Computed values

HISS run on strontium orthostannate (space group P42/ncm, No. 138), germanium at the tin position (GeSn), substitution level 1/4 (remark: doubtful) finished: calculated largest spacing between adjacent energy levels near the Fermi level = 5.808 eV, calculated HOMO-LUMO energy gap ΔEHL = 5.808 eV; vs measured: undoped Sr2SnO4 (Cmce): optical gap 4.6 eV (roughly, at an unstated temperature, by optical absorption)
SevenNet-l3i5 (machine-learned potential) run on La4Rh4InGa (space group C2/m) finished: θD^el = 159.0 K